Computed values

With DFT-r2SCAN, we obtain for VRuSi in I4mm a density of 7.871 g/cm³, a mean distance to the nearest neighbour of 2.503 Å, a lattice constant a of 2.876 Å, a lattice constant c of 9.184 Å and a mean distance from the V site to its 14 nearest neighbours of 2.727 Å.

With DFT-PBEsol, we obtain for Ga3Al3P2Sb4 in #156 (+0.75% uniaxial strain parallel to [11-20]) (remark: without LO-TO splitting) a highest zone-center phonon frequency of 412 cm⁻¹.

Calculations on MgAs2O6 in #162 ([11-20] axis strained by -2.4%, remaining dimensions unchanged) with DFT-HSE06 (remark: doubtful: two programs disagree under PBEsol) yield an energy relative to the unstrained cell of 7.252 meV/atom.

With HSEsol, we obtain for Mg2IrPtCu4 in #139 a calculated band gap of 0.00 eV.

Calculations on orthorhombic tridymite (silicon(IV) oxide) in #20 (P = 3 GPa) with DFT-r2SCAN yield a volume of 13.2 Å³ per atom. Experimentally, SiO2 (C2221) at ambient pressure has a volume of 15.08 Å³/atom (diffraction).

With mBEEF, we obtain for CaIn2Te4 in #87 a calculated smallest direct gap of 2.096 eV.

With HLE16, we obtain for Cd6HfO8 in #225 a calculated band gap of 1.62 eV.

With r²SCANh, we obtain for LiNbO3-type magnesium metasilicate a calculated smallest direct gap of 7.483 eV. Measurements on MgSiO3 (enstatite, Pbca) find a band gap of 8.8 eV (300 K, normal-incidence specular reflectance).